{"formula": "Zn4S2SeTe", "sg": "I-42m", "xc": "r²SCAN+rVV10", "volume [Å³ per atom]": 22}
{"formula": "K₄NiP₂S₈", "sg": "P-1, triclinic", "xc": "DFT (PBEsol)", "volume [Å³ per atom]": 25}
{"formula": "Ti₂MoZr₆N₃", "sg": "C2/m, monoclinic", "case": "uniaxial strain ∥ [010]: -1%", "xc": "DFT (r2SCAN)", "volume [Å³ per atom]": 17}
{"formula": "KMgCuS₂", "sg": "P2/c, monoclinic", "xc": "DFT (r2SCAN)", "volume [Å³ per atom]": 24}
{"formula": "chalcopyrite AgAlSe₂", "case": "uniaxial strain ∥ [100]: -2%", "xc": "DFT (PBEsol)", "volume [Å³ per atom]": 24, "experiment": "unstrained AgAlSe2 (I-42d): volume = 23.83 Å³/atom (diffraction)"}
{"formula": "SrCaPb₂TeSeS₂", "sg": "Pm, monoclinic", "xc": "r²SCAN-L", "volume [Å³ per atom]": 29}
{"formula": "full-Heusler ScPd₂Sn", "xc": "SCAN+rVV10", "volume [Å³ per atom]": 17, "experiment": "volume = 17.19 Å³/atom (diffraction)"}
{"formula": "In₃SnPb₂Sb₃", "sg": "R3, rhombohedral", "xc": "MACE-MPA-0 (machine-learned potential)", "volume [Å³ per atom]": 32}
{"formula": "HfPdZn₂", "sg": "P4/mmm, tetragonal", "xc": "rev-vdW-DF2", "volume [Å³ per atom]": 16}
{"formula": "α-cristobalite GeO₂", "sg": "P4₁2₁2, tetragonal", "xc": "DFT (PBEsol)", "volume [Å³ per atom]": 15, "experiment": "GeO2 (P42/mnm): volume = 9.21 Å³/atom (diffraction)"}
{"formula": "YNbSe₄", "sg": "I4₁/a, tetragonal", "xc": "DFT (r2SCAN)", "volume [Å³ per atom]": 27}
{"formula": "Cd2HgMgTe4", "sg": "Pmm2", "xc": "MS-B86bl", "volume [Å³ per atom]": 35}
{"formula": "ZrTi2GeO8", "sg": "I-4", "xc": "SG4", "volume [Å³ per atom]": 10}
{"formula": "Ag₂Al₂SSe₃", "sg": "C2, monoclinic", "xc": "PET-OMAD-S (machine-learned potential)", "volume [Å³ per atom]": 23}
{"formula": "AlGaN2", "sg": "Pmn21", "xc": "DFT (r2SCAN)", "volume [Å³ per atom]": 11}
{"formula": "NaLaOsH₆", "sg": "F-43m, cubic", "xc": "hybrid DFT (HSE06)", "volume [Å³ per atom]": 11}
{"formula": "Hf₂InN", "sg": "P6₃/mmc, hexagonal", "case": "(11-20)-plane biaxial strain: +2%", "xc": "MS-B86bl", "volume [Å³ per atom]": 17}
{"formula": "Pb2ZnSeTe2", "sg": "I-4m2", "xc": "DFT (PBEsol)", "volume [Å³ per atom]": 37}
{"formula": "ordered Sn₀.₂Si₀.₈C", "sg": "I-4, tetragonal", "xc": "DFT (PBEsol)", "volume [Å³ per atom]": 11}
{"formula": "GdAlTe₂", "sg": "P1, triclinic", "xc": "DFT (PBEsol)", "volume [Å³ per atom]": 26}
{"formula": "MgNbVO₂F₈", "sg": "Cm, monoclinic", "case": "uniaxial strain ∥ [100]: +1.2%", "xc": "r²SCAN+D3(BJ)", "volume [Å³ per atom]": 15}
{"formula": "HfZrMoAu", "sg": "P4mm, tetragonal", "xc": "DFT (PBEsol)", "volume [Å³ per atom]": 18}
{"formula": "NaIrS₂", "sg": "R-3m, rhombohedral", "xc": "hybrid DFT (HSE06)", "volume [Å³ per atom]": 18}
{"formula": "TiIr", "sg": "Cmmm", "case": "-0.75% biaxial strain in the (001) plane", "xc": "optB86b-vdW", "volume [Å³ per atom]": 15, "experiment": "unstrained TiIr (P4/mmm): volume = 14.74 Å³/atom (diffraction)"}